Compound & Symmetry & Case & Theory & Remark & Total magnetic moment per atom [μB per atom] & experiment \\
\hline
L10 FePt & - & on the lattice of RuPt & r2SCAN+SOC & - & 1.8 & unstrained FePt (P4/mmm): net moment 1.7 μB/atom \\
Rb3Cr3SeS5 & Cm, No. 8 & - & DFT (LDA) & - & 0.8 & - \\
PtMn & Pm-3m & - & hybrid DFT (HSE06) & not the ground state & 2.4 & - \\
BaIrF6 & R-3m, No. 166 & -1.5% biaxial strain in the (11-20) plane & DFT (LDA) & - & 0.1 & - \\
VO2 & P63/mmc & - & HSE03 & - & 0.3 & - \\
VFeRhPt & Pmmm, No. 47 & - & DFT (r2SCAN) & doubtful & 0.4 & - \\
VInF3 & Pm-3m & - & AM05 & - & 0.0 & - \\
LiRh2NiC & P4/mmm, No. 123 & on the lattice of MgRh2NiC & DFT (r2SCAN) & - & 0.2 & - \\